First-principles data

formula & space group & experimental value & functional & calculated E_g [eV] \\
\hline
Ba3SrNb2O9 & P321, no. 150 & - & TASK & 4.09 \\
Ba2AsH & P4/nmm, no. 129 & - & HSE06 hybrid DFT & 1.25 \\
CsCl-type ammonium fluoride & - & - & HSE06 hybrid DFT & 8.93 \\
YAgS2 & P212121, no. 19 & - & r2SCAN meta-GGA & 1.94 \\
TiNi4Zn & Amm2, no. 38 & - & GGA-PBE & 0.00 \\
Ca2BeN2 & Ibam & - & HSEsol & 2.68 \\
Nb2Co2GaSb & R3m, no. 160 & - & HSE06 hybrid DFT & 1.29 \\
Cs2SnSiI6 & I4/m, no. 87 & - & r2SCAN+rVV10 & 0.00 \\
Mn7Fe2O10 & P2, no. 3 & - & r2SCAN+U & 1.24 \\
CsAg & Pm-3m & - & r2SCAN meta-GGA & 0.00 \\
Ag2BrCl & P3m1, no. 156 & - & HSE06 hybrid DFT & 2.56 \\
Na2PdC2 & Immm & Na2PdC2 (P-3m1): smallest direct gap = 2.09 eV (powder, diffuse reflectance) & HSE06 hybrid DFT & 1.55 \\